Simulation summary

At the PBEsol level, trigonal CuPtS₂ [P3̄m1] shows a density of 8.646 g cm⁻³, a mean distance to the closest neighbouring atom of 2.490 Å, a lattice parameter along the a axis of 3.678 Å, a unit-cell edge length c of 5.291 Å and a mean distance between the copper site and the 8 closest atoms of 2.556 Å. At the PBEsol level, AuIn2 [P-3m1] shows a density of 10.46 g cm⁻³, a mean distance to the closest neighbouring atom of 2.813 Å, a lattice parameter along the a axis of 3.518 Å, a unit-cell edge length c of 6.320 Å and a mean distance between the gold site and the 6 closest atoms of 2.813 Å. Measurements on AuIn2 (Fm-3m) find a density of 10.3 g/cm³. According to PBEsol, cubic perovskite cesium lead fluoride (under uniaxial strain of +0.5% in the [001] direction) has a density of 5.930 g cm⁻³, a mean distance to the closest neighbouring atom of 2.601 Å, a minimum first-shell coordination distance d_min of Pb of 2.400 Å, a d_max from Pb to its first coordination shell of 2.414 Å and an average strain perpendicular to the loading direction of -0.087 %. In experiments on unstrained CsPbF3 (Pm-3m), the density is 6 g/cm³. According to PBE+D3(BJ), monoclinic CuTe₂Cl [P2₁/c] has a density of 5.659 g cm⁻³, a mean distance to the closest neighbouring atom of 2.440 Å, a lattice parameter along the a axis of 8.202 Å, a b of 4.794 Å, a unit-cell edge length c of 11.98 Å and a lattice parameter β (conventional cell) of 118.1 °. In experiments on it, a = 8.207, b = 4.935, c = 15.279 Å (X-ray diffraction, on the paper's own axes). According to PBE, tetragonal CaMn₂Ge₂ [I4/mmm] has a density of 5.591 g cm⁻³, a mean distance to the closest neighbouring atom of 2.573 Å, a lattice parameter along the a axis of 3.995 Å, a unit-cell edge length c of 10.99 Å and a mean distance between the manganese site and the 4 closest atoms of 2.433 Å. In experiments on it, a = 4.17, c = 10.88 Å (diffraction). According to PBE, tetragonal Rb₂Cd₂Cl₃I₃ [P4̄m2] has a density of 3.998 g cm⁻³, a mean distance to the closest neighbouring atom of 3.004 Å, a lattice parameter along the a axis of 5.655 Å, a unit-cell edge length c of 11.46 Å and a mean distance between the rubidium site and the 12 closest atoms of 4.020 Å. According to LDA, rutile niobium dioxide has a density of 6.043 g cm⁻³, a mean distance to the closest neighbouring atom of 1.999 Å, a lattice parameter along the a axis of 4.891 Å, a unit-cell edge length c of 2.870 Å and a mean distance between the niobium site and the 6 closest atoms of 2.031 Å. In the lab, NbO2 (P42/mnm) shows a density of 5.9 g/cm³ (rutile type) and a = 4.84, c = 2.99 Å (rutile type, powder). At the PBEsol level, Ta5Hf3C8 [R-3m] shows a density of 14.02 g cm⁻³, a mean distance to the closest neighbouring atom of 2.238 Å, a lattice parameter along the a axis of 3.178 Å, a unit-cell edge length c of 62.41 Å and a mean distance between the hafnium site and the 6 closest atoms of 2.282 Å. At the PBEsol level, TaTiRu2Co2 [Imm2] shows a density of 11.28 g cm⁻³, a mean distance to the closest neighbouring atom of 2.524 Å, a lattice parameter along the a axis of 4.745 Å, a b of 4.954 Å, a unit-cell edge length c of 6.875 Å and a mean distance between the titanium site and the 16 closest atoms of 2.877 Å. At the PBE level, triclinic HFeSe₂ [P1̄] shows a density of 5.278 g cm⁻³, a mean distance to the closest neighbouring atom of 2.078 Å, a lattice parameter along the a axis of 5.954 Å, a b of 5.960 Å, a unit-cell edge length c of 8.127 Å and an average distance from the Se site to its first coordination shell of 2.220 Å. At the PBE level, spinel CdIn2O4 [Fd-3m] (+1.6% biaxial strain in the (001) plane) shows a density of 6.567 g cm⁻³, a mean distance to the closest neighbouring atom of 2.210 Å, a minimum first-shell coordination distance d_min of In of 2.204 Å, a d_max from In to its first coordination shell of 2.234 Å and a strain perpendicular to the (001) plane of -2.089 %. When unstrained CdIn2O4 (spinel, Fd-3m) is measured, the density is 6.92 g/cm³ (powder). At the PBE level, spinel magnesium indium oxide shows a density of 5.699 g cm⁻³, a mean distance to the closest neighbouring atom of 2.097 Å, a lattice parameter along the a axis of 9.050 Å and a mean distance between the magnesium site and the 4 closest atoms of 2.052 Å. In experiments on it, a = 8.81 Å (spinel).